DFT results

We ran DFT-PBEsol on thortveitite-type indium disilicate (pressurized to 3 GPa) and found that its volume is 11.8 Å³ per atom. Experimentally, In2Si2O7 (C2/m) at ambient pressure has a volume of 11.89 Å³/atom (300 K, diffraction).
We ran MACE-MPA-0 (machine-learned potential) on WFe3 (#123) and found that its volume is 12.6 Å³ per atom.
When anatase titanium dioxide (#141) (-0.5% uniaxial strain parallel to [100]) is calculated with MACE-MPA-0 (machine-learned potential), the volume is 11.8 Å³ per atom. Experiment gives unstrained TiO2 (I41/amd) a volume of 11.37 Å³/atom (298 K, diffraction).
When A15 V3Au is calculated with DFT (r2SCAN), the volume is 14.2 Å³ per atom. As measured, V3Au (Pm-3m) has a volume of 15.57 Å³/atom (diffraction).
We ran MACE-MPA-0 (machine-learned potential) on CuScOTe (#129) and found that its volume is 17.3 Å³ per atom.
When ZnN6 (#5) (biaxial ε∥ = -1%, (001) plane) is calculated with DFT (r2SCAN), the volume is 13.7 Å³ per atom.
When bismuth chloride (#59) is calculated with DFT (LDA), the volume is 26.2 Å³ per atom. In the lab, BiCl3 (Pna21) shows a volume of 27.58 Å³/atom (diffraction).
We ran DFT-PBEsol on MgPb3Sn2Se6 (#156) (-1% uniaxial strain parallel to [11-20]) and found that its volume is 26.3 Å³ per atom.
When Al4Zr2C5 (#166) (+0.5% uniaxial strain parallel to [1-100]) is calculated with DFT-PBEsol, the volume is 11.9 Å³ per atom. In the lab, unstrained Al4Zr2C5 (R3m) shows a volume of 11.86 Å³/atom (diffraction).
We ran SevenNet-0 (machine-learned potential) on YMnCuP2 (I-4m2) (remark: not the ground state) and found that its volume is 14.6 Å³ per atom.
When Sr2Au2PAs (#187) (+2.4% uniaxial strain parallel to [11-20]) is calculated with rSCAN, the volume is 24.4 Å³ per atom.
When Ir4Zn3Sn (I4/mmm) is calculated with DFT-PBEsol, the volume is 14.2 Å³ per atom.
We ran hybrid DFT (HSE06) on Sc3PtAu2 (P4/mmm) and found that its volume is 18.9 Å³ per atom.
When Nb3W3Mo2 (#35) is calculated with DFT (r2SCAN), the volume is 16.5 Å³ per atom.
We ran r2SCAN+rVV10 on Y2FePt3Si4 (#115) and found that its volume is 16.4 Å³ per atom.
When LaCu3Al2 (#191) is calculated with PET-MAD-S 1.6 (machine-learned potential), the volume is 16.6 Å³ per atom.
We ran DFT-PBEsol on Zr2Zn3Al3 (#47) (biaxial ε∥ = +0.75%, (100) plane) and found that its volume is 16.5 Å³ per atom.
We ran DFT (r2SCAN) on Sc4RhNi2Ga (R-3m) and found that its volume is 16.8 Å³ per atom.
We ran hybrid DFT (HSE06) on ScCoAlGa (Cmc21) and found that its volume is 15.4 Å³ per atom.
We ran PET-OMAD-S (machine-learned potential) on NbSi3C4 (#38) (pressurized to 6 GPa) and found that its volume is 11.0 Å³ per atom.
We ran optPBE-vdW on RuAu3Al4 (P4/mmm) and found that its volume is 15.7 Å³ per atom.
When PtCu15 (#187) is calculated with SevenNet-l3i5 (machine-learned potential), the volume is 12.1 Å³ per atom.
When C6H5NO3 (#11) is calculated with rVV10, the volume is 9.6 Å³ per atom. Measurements on it find a volume of 9.91 Å³/atom (125 K, diffraction).
When monoclinic vanadium ditelluride (biaxial ε∥ = +1%, (010) plane) is calculated with BEEF-vdW, the volume is 26.1 Å³ per atom.